First-principles data

1. rhombohedral BiFeO3: DFT (PBE) (remark: not the ground state) magnetic moment 0.7 Bohr magnetons per atom; vs experiment: BiFeO3 (perovskite): saturation moment per atom = 0.01 μB (in a saturating field, 5 K, weak ferromagnetism of canted antiferromagnet, epitaxial film, SQUID magnetometry)
2. monoclinic ordered FeAl0.5Ga0.5F5 in C2/m: DFT-LDA magnetic moment 0.6 Bohr magnetons per atom
3. hcp Ni, (11-20) surface plane, film thickness 5.0 Å: DFT (PBE) magnetic moment 0.7 Bohr magnetons per atom
4. La2MnGa6, (111) film, about 10 Å thick (on the ordered crystal's own axes), with Cd for the outermost Ga: DFT (PBEsol) magnetic moment 0.3 Bohr magnetons per atom
5. orthorhombic FeB in Pnma, (001) surface plane, film thickness 7.9 Å: DFT-LDA magnetic moment 0.9 Bohr magnetons per atom
6. modderite (CoAs): DFT-LDA magnetic moment 0.0 Bohr magnetons per atom
7. Cu3Al2, film with its surfaces parallel to the (001) planes, ~10 Å slab cut parallel to {103} of the tetragonal parent structure, with Co occupying the outermost Al sites: DFT (PBEsol) magnetic moment 0.2 Bohr magnetons per atom
8. Co3B in Pnma: DFT (r2SCAN) magnetic moment 1.0 Bohr magnetons per atom; vs experiment: saturation moment per atom = 0.84 μB (Fe3C type, bulk magnetic measurements)
9. B2 FeAl, (110) surface plane, film thickness 4.0 Å: DFT (PBE) magnetic moment 1.1 Bohr magnetons per atom
10. Zn3NiTiSiO8 in R3m: DFT (PBE) magnetic moment 0.1 Bohr magnetons per atom
11. LiFeAs in P4/nmm, (100) surface, 7.6 Å film: DFT (PBEsol) magnetic moment 0.5 Bohr magnetons per atom
12. Sr2VO4, (001) film, about 13 Å thick, with Ca for the outermost Sr: DFT (PBEsol) magnetic moment 0.1 Bohr magnetons per atom
13. BaSrRuSnO6 in I-4: DFT (PBE) magnetic moment 0.2 Bohr magnetons per atom
14. fct FePt, (110) surface plane, film thickness 9.5 Å: LDA (VWN) magnetic moment 1.7 Bohr magnetons per atom
15. orthorhombic GdCo3Ni2 in Cmmm: WC (remark: not the ground state) magnetic moment 2.0 Bohr magnetons per atom
16. EuLu3Hg2Cd2 in P-4m2: SCAN magnetic moment 0.9 Bohr magnetons per atom
17. rhombohedral Cu5NiO8 in R-3m: DFT (PBEsol) magnetic moment 0.2 Bohr magnetons per atom
18. CoPt2Ni in Pmmm, (110) surface, 8.6 Å film: DFT (PBEsol) magnetic moment 0.9 Bohr magnetons per atom
19. trigonal MnFeNi in P3m1, (11-20) surface plane, film thickness 3.6 Å: DFT-LDA (remark: doubtful) magnetic moment 1.5 Bohr magnetons per atom
20. Heusler MnNi2Sb in Fm-3m, (110) surface plane, film thickness 6.3 Å: DFT (PBEsol) magnetic moment 1.1 Bohr magnetons per atom
21. CoPd in R-3m, (11-20) surface, 5.4 Å film: DFT (PBE) magnetic moment 1.1 Bohr magnetons per atom
22. orthorhombic MgPtMnO4 in Imma: DFT (PBEsol) magnetic moment 0.4 Bohr magnetons per atom
23. orthorhombic Cu2MnSnS4 in Fmm2: r²SCAN+rVV10 magnetic moment 0.6 Bohr magnetons per atom; vs experiment: Cu2MnSnS4 (I-42m): saturation moment per atom = 0.5875 μB (in a saturating field, 1.4 K, vibrating-sample magnetometry)
24. trigonal Li2MnO2 in P-3m1, (0001) surface plane, film thickness 20.9 Å: PBE+U magnetic moment 1.0 Bohr magnetons per atom
25. lacunar spinel V4GaS8 in F-43m, (001) surface plane, film thickness 4.8 Å: DFT (r2SCAN) magnetic moment 0.4 Bohr magnetons per atom
26. orthorhombic ordered CoNiGe0.5Si1.5 in Amm2: LAK magnetic moment 0.1 Bohr magnetons per atom
27. tetragonal CoNi in P4/mmm: DFT-LDA magnetic moment 1.1 Bohr magnetons per atom; vs experiment: CoNi (alloy, Fm-3m): saturation moment per atom = 1.235 μB (magnetic induction)
28. hexagonal Cr2SbTe in P-6m2, (11-20) surface plane, film thickness 8.0 Å: HSEsol magnetic moment 1.8 Bohr magnetons per atom
29. Fe4Ni, film with its surfaces parallel to the (001) planes, thickness ~7 Å, Mn replacing the outermost Fe atoms: DFT (PBE) magnetic moment 2.8 Bohr magnetons per atom
30. Co in Fm-3m, (001) surface, 15.6 Å film: DFT (PBEsol) magnetic moment 1.6 Bohr magnetons per atom
31. L11 NiCu, (11-20) surface plane, film thickness 6.2 Å: BLYP magnetic moment 0.2 Bohr magnetons per atom
32. orthorhombic PdPt2Ni in Pmmm, (110) surface plane, film thickness 6.7 Å: DFT (PBE) magnetic moment 0.5 Bohr magnetons per atom